Computed values

Measurements on C18H10Cl2O2S2 (P-1) find a = 3.861, b = 8.825, c = 11.232 Å (single crystal, 130 K, single-crystal X-ray diffraction, on the paper's own axes). When C18H10Cl2O2S2 in P-1 (at 0.5 GPa) is calculated with HSE06+D3, the unit cell dimension a is 3.868 Å, the cell length b is 8.749 Å, the lattice parameter c is 11.17 Å, the density ρ is 1.739 g/cm^3, the mean nearest-neighbour distance is 1.263 Å and the shortest O–neighbor distance in the first coordination shell is 1.224 Å.
When HfCuIr₂Co₂Al₂ in P-4m2 (biaxial ε∥ = +1.5%, (001) plane) is calculated with r2SCAN, the unit cell dimension a is 4.282 Å, the lattice parameter c is 5.912 Å, the density ρ is 12.23 g/cm^3, the mean nearest-neighbour distance is 2.580 Å, the shortest Ir–neighbor distance in the first coordination shell is 2.568 Å and the longest center-to-vertex distance in the Ir coordination polyhedron is 3.097 Å.
We ran r2SCAN on Nb₂PtPd₃ in Pmm2 (biaxial ε∥ = -1.5%, (100) plane) and found that its unit cell dimension a is 2.872 Å, its cell length b is 3.879 Å, its lattice parameter c is 8.318 Å, its density ρ is 12.54 g/cm^3, its mean nearest-neighbour distance is 2.758 Å and its shortest Pt–neighbor distance in the first coordination shell is 2.772 Å.
In the lab, unstrained Sc2BC2 (I4/mmm) shows a = 3.326, c = 10.674 Å (diffraction). We ran PBEsol on Sc₂BC₂ in I4/mmm (biaxial ε∥ = +0.75%, (001) plane) and found that its unit cell dimension a is 3.326 Å, its lattice parameter c is 10.60 Å, its density ρ is 3.534 g/cm^3, its mean nearest-neighbour distance is 1.773 Å, its shortest C–neighbor distance in the first coordination shell is 1.483 Å and its longest center-to-vertex distance in the C coordination polyhedron is 1.483 Å.
When YOI in R-3m (-2.4% biaxial strain in the (0001) plane) is calculated with r2SCAN+D3(BJ), the unit cell dimension a is 3.810 Å, the lattice parameter c is 32.40 Å, the density ρ is 5.671 g/cm^3, the mean nearest-neighbour distance is 2.551 Å, the shortest I–neighbor distance in the first coordination shell is 3.112 Å and the longest center-to-vertex distance in the I coordination polyhedron is 3.112 Å.
When C12H10N2Te2 in P1 is calculated with HSE06+D3, the unit cell dimension a is 5.335 Å, the cell length b is 7.156 Å, the lattice parameter c is 8.908 Å, the density ρ is 2.296 g/cm^3 and the mean nearest-neighbour distance is 1.249 Å.
Experimentally, CsIn3 (I-4m2) has a = 7.047, c = 16.803 Å (diffraction). When CsIn₃ in I-4m2 is calculated with HSE06, the unit cell dimension a is 7.161 Å, the lattice parameter c is 16.95 Å, the density ρ is 5.472 g/cm^3, the mean nearest-neighbour distance is 3.196 Å, the shortest Cs–neighbor distance in the first coordination shell is 4.024 Å and the longest center-to-vertex distance in the Cs coordination polyhedron is 4.658 Å.
We ran r2SCAN on TiVRh in P2/c (biaxial ε∥ = -1.5%, (001) plane) and found that its unit cell dimension a is 5.961 Å, its cell length b is 6.105 Å, its lattice parameter c is 9.808 Å, its density ρ is 7.883 g/cm^3, its mean nearest-neighbour distance is 2.531 Å and its shortest V–neighbor distance in the first coordination shell is 2.491 Å.